Simulation summary

6H-SZn, (10-10) facet, t_film = 7.8 Å by HSE06@PBE => E_vac − E_VBM 5.87 eV; vs measured: SZn (phase not stated): ionisation energy 7.5 eV
AlB2N3 (Cc, #9), (0 1 0) facet, t_film = 8.0 Å by r2SCAN => E_vac − E_VBM 5.46 eV
O4S2Sn3, atomically thin sheet by r²SCAN+D3(BJ) => E_vac − E_VBM 7.83 eV
ordered Sn0.5Ge0.5O2 (P2_1/c, #14), (0 0 1) facet, t_film = 5.0 Å by PBE => E_vac − E_VBM 7.38 eV
B4N3P (R-3m, #166), atomically thin sheet, 5 ML by r²SCAN+D3(BJ) (remark: doubtful) => E_vac − E_VBM 5.95 eV
Sb2Se3 (Pnma, #62), atomically thin sheet, 2 ML by LDA => E_vac − E_VBM 5.20 eV; vs measured: Sb2Se3 (orthorhombic, Pbnm setting, Pnma): ionisation energy 5.13 eV ((100) face, XPS valence band edge and secondary electron cut-off)
CdI2-type PtSe2, atomically thin sheet, 2 ML by r2SCAN => E_vac − E_VBM 5.04 eV
BiGe2SbSe5 (P3m1, #156), atomically thin sheet, number of layers: 1 by HSE06 (remark: doubtful) => E_vac − E_VBM 5.59 eV
alpha-Sn, (1 1 0) facet, 11.8 Å film with H-terminated surfaces by PBE => E_vac − E_VBM 4.54 eV
ilmenite-type KO3Sb, (11-20) facet, t_film = 10.8 Å by PBE => E_vac − E_VBM 6.39 eV
orthorhombic perovskite O3SrZr (Pnma, #62), (0 0 1) facet, t_film = 5.8 Å by PBE => E_vac − E_VBM 5.32 eV
MoSeTe (P-3m1, #164), atomically thin sheet, 2 ML by LDA => E_vac − E_VBM 5.65 eV
SSeW (R3m, #160), atomically thin sheet, number of layers: 1 by r²SCAN+rVV10 (remark: doubtful) => E_vac − E_VBM 5.96 eV
ordered Hf0.5Zr0.5NCl, In_Zr center in a sheet, 1 of 4 replaced by PBE (remark: doubtful) => E_vac − E_VBM 6.83 eV
ordered WS0.5Se1.5 (P2/m, #10), atomically thin sheet, 2 ML by PBE => E_vac − E_VBM 4.71 eV
Br2Cd, In_Cd center in a sheet, 1 of 12 replaced by PBE => E_vac − E_VBM 5.34 eV